Simulation summary

Hf3Ca4O10 in I4/mmm by AM05 → conduction-band effective mass 0.50 m_0
RhK3O4 in I4/mmm by AM05 → total magnetic moment per atom 0.25 μB per atom
SnTi2S3Se3 in P3m1, -1.5% axial strain in the [1-100] direction by rev-vdW-DF2 → cell volume per atom 21.5 Å^3/atom
Cu5Ir2Ni in Pmmm, lattice parameters set to NiAg2Cu5 values by r2SCAN meta-GGA → N(E) within ~0.2 eV of EF 1.006 states/eV per atom
Zn2Mg4S3Te3 in P3m1, at a pressure of 3 GPa by r2SCANh → calculated direct band gap 2.625 eV
GaZnCo4N2 in P-6m2 by DFT (PBEsol) → N(E) within ~0.2 eV of EF 0.500 states/eV per atom, polycrystalline shear modulus in the Voigt-Reuss-Hill approximation 75.47 GPa, E_VRH 201.5 GPa, single-crystal elastic constant C11 283.4 GPa, single-crystal elastic constant C12 163.7 GPa, single-crystal elastic constant C13 142.3 GPa
CuLaCdAsP in Cm by HSE06 hybrid DFT → calculated VBM–CBM gap 0.56 eV
Co2SbO6 in P-31m by DFT-LDA → N(E) within ~0.2 eV of EF 0.638 states/eV per atom, spin polarization near the Fermi level -58.70 %, maximum site-projected spin moment 0.362 μ_B
Cu4Pt2Ni in R3m by optPBE-vdW → total magnetic moment per atom 0.11 μB per atom
Ti2Nb2CoAl7 in Imm2 by vdW-DF → total magnetic moment per atom 0.07 μB per atom
Co3PdGeSi3 in R3, at a pressure of 20 GPa by DFT (PBEsol) → cell volume per atom 10.9 Å^3/atom
LiLuNiGe in F-43m by DFT (PBEsol) → heat of formation -0.58 eV atom⁻¹
CaSr2O2I2 in C2/m by DFT (PBEsol) → B0 32 GPa
LiCa2AgCl6 in R3, at 1 GPa by HSEsol → calculated VBM–CBM gap 5.15 eV
BiNiZr2P in P63/mmc by BLYP → N(E) within ~0.2 eV of EF 0.834 states/eV per atom
SnTi2 in P63/mmc, -1.5% axial strain in the [11-20] direction by r2SCAN+rVV10 → calculated VBM–CBM gap 0.00 eV
C10H4Cl2N2S in P-1, at a pressure of 1.5 GPa by rVV10 → cell volume per atom 11.5 Å^3/atom; vs lab value: C10H4Cl2N2S (P-1) at ambient pressure: volume = 13.25 Å³/atom (299 K, diffraction)
monoclinic disilver carbonate, -0.75% axial strain in the [100] direction by r2SCAN meta-GGA → E_strain 0.157 meV per atom, uniaxial stress (tension positive) -0.293 GPa
TaCdNO2 in P4mm by r2SCAN meta-GGA → heat of formation -1.63 eV atom⁻¹
Gd2Au2In in P4/mbm by r2SCAN meta-GGA → heat of formation -0.86 eV atom⁻¹
IrZrSb in P-62m by r2SCAN+SOC → calculated VBM–CBM gap 0.00 eV; vs lab value: IrZrSb (F-43m): optical gap = 1.9 eV (diffuse reflectance)
zirconium titanate in C2/m by TPSS → calculated VBM–CBM gap 2.94 eV; vs lab value: ZrTiO4 (alloy, Pbcn): band gap = 3.65 eV (diffuse reflectance at room temperature)
Cd8SSe2Te5 in Pmm2 by PET-OMAD-S+D3(BJ) (machine-learned potential) → heat of formation -0.36 eV atom⁻¹
Cd3Be2Se4Te in Imm2 by HSE06 hybrid DFT → calculated VBM–CBM gap 1.50 eV